crystal & symmetry & system & theory & mean atomic volume [Å³ per atom] & expt. \\
\hline
dolomite-type SrSn(BO3)2 & R-3 & - & r2SCAN+U & 11.9 & volume = 11.82 Å³/atom (diffraction) \\
NaAuTlAs & Ama2 & spin-restricted & r2SCAN+rVV10 & 24.0 & - \\
BaPtTe & P63mc & - & PBE & 32.1 & - \\
AlVI6 & C2/m & - & r2SCAN+rVV10 & 38.3 & - \\
Bi2O2Se & Pnma & - & r2SCAN+rVV10 & 19.8 & Bi2O2Se (I4/mmm): volume = 18.49 Å³/atom (diffraction) \\
KGaI2 & P4/mmm & - & r2SCAN & 40.2 & - \\
YScCu4Si4 & P4/mmm & - & PBE & 15.3 & - \\
Ag3Ti2F14 & P-1 & - & r2SCAN+U & 18.2 & - \\
CaB2O4 & I-4 & - & r2SCAN & 9.4 & CaB2O4 (Pccn): volume = 10.35 Å³/atom (diffraction) \\
PtSnS & P213 & - & PBE & 19.9 & - \\
BaThO3 & Pnma & - & r2SCAN & 17.4 & BaThO3 (Pm-3m): volume = 17.98 Å³/atom (diffraction) \\
K2MnP2O7 & Pmmn & - & r2SCAN+U & 19.4 & - \\
La5FeGe3 & P63/mcm & - & r2SCAN & 28.4 & - \\
ordered Rb0.25Li0.75Br & Pmn21 & - & r2SCAN & 29.9 & - \\
LiMn2O2(PO4) & P-1 & - & r2SCAN+U & 10.4 & - \\
MnFeO3 & P-1 & - & r2SCAN+U & 10.2 & - \\
Li6CaHfO6 & R3 & - & r2SCAN & 10.2 & - \\
DyH2 & Fm-3m & - & PBE & 11.7 & volume = 11.72 Å³/atom (diffraction) \\
Ta8Ir & R-3 & - & r2SCAN & 17.4 & - \\
As4OS5 & Cm & - & r2SCAN+D4 & 25.4 & - \\
Ga2SnS4 & P3m1 & - & r2SCAN+rVV10 & 22.3 & - \\
NaPdTiCl7 & C2/m & - & r2SCAN+U & 29.8 & - \\
Ag2AuPS4 & C2 & - & r2SCAN+rVV10 & 21.3 & - \\
Ce(CO3)F & P-62m & - & r2SCAN & 12.2 & Ce(CO3)F (P-62c): volume = 11.90 Å³/atom (diffraction) \\